Simulation summary

Ca3Sn2O7 (space group I4/mmm) was studied in r2SCAN, where its cell volume per atom equals 13.4 Å3/atom. Ba4Se3 (space group R-3m) was studied in HSE06, where its cell volume per atom equals 41.8 Å3/atom. Within M06-SX, Ta2W2Ru (space group I4/mmm) is found to have an electronic DOS in a window of about ±0.2 eV centered on the Fermi energy of 0.308 states/eV per atom. Ta2NbIr3Ga3 (space group Ama2) was studied in PET-OMat-S (machine-learned potential), where its shear sound speed (polycrystalline) equals 2.487 km s⁻¹ and its θ_D from the mean sound velocity equals 330.1 K. anosovite-type Ta3N5 was studied in PBEsol, where its cell volume per atom equals 12.7 Å3/atom. In the lab, it shows a volume of 12.82 Å³/atom (diffraction). K2MgCoH6 (space group P-3m1) was studied in HSE06, where its electronic DOS in a window of about ±0.2 eV centered on the Fermi energy equals 0.242 states/eV per atom, its arithmetic mean of the Voigt and Reuss shear moduli equals 15.30 GPa, its Hill-averaged Young's modulus equals 37.01 GPa, its elastic constant C11 equals 34.45 GPa, its elastic constant C12 equals 11.37 GPa and its elastic constant C13 equals 1.30 GPa. Nb4GaC2As (space group P-6m2) was studied in r2SCAN, where its E_form equals -0.70 eV/atom. Within PBE0@PBE, ZrPtS4 (space group P2/m) (ε_biax = -1% in the (100) plane) is found to have a calculated smallest direct gap of 2.463 eV. Within r2SCAN, Sc3HfAg4 (space group P4/mmm) is found to have an elastic constant C33 of 122.0 GPa, an elastic constant C44 of 47.89 GPa and a Poisson's ratio ν_H in the Hill approximation of 0.361. Ti3Sn (space group P63/mmc) (using the Hf3Sn cell parameters) was studied in PBEsol, where its electronic DOS in a window of about ±0.2 eV centered on the Fermi energy equals 1.443 states/eV per atom. Within PBEsol, BaAl2Ti2O8 (space group P-3) is found to have a θ_D from the mean sound velocity of 385.5 K. InGeP (space group P3m1) (+1.5% equibiaxial strain in (0001), other strain components zero) was studied in r2SCAN, where its calculated smallest direct gap equals 0.151 eV.